Computed values

crystal  space group  system  method  volume [Å³ per atom]  experiment
MgZrIrGa  #216  -  HSE06  16  -
ordered Sb<sub>2</sub>S<sub>2.5</sub>Te<sub>0.5</sub>  #12  -  r²SCAN  35  -
RbScTe<sub>2</sub>  #166  -1% [1-100] uniaxial strain  LDA  31  -
BaTiMnP2O  Pmmm  -  r²SCAN  19  -
LiScNiSi  F-43m  -  mBEEF  13  -
CsK<sub>2</sub>Ag<sub>2</sub>H<sub>5</sub>  #12  -  PBEsol  18  -
AgAlTe<sub>2</sub> (silver aluminum telluride)  #31  -  MS1  31  AgAlTe2 (I-42d): volume 29.31 Å³/atom (diffraction)
sphalerite-type cadmium selenide  -  -  rVV10  30  CdSe (P63mc): volume 28.05 Å³/atom (diffraction)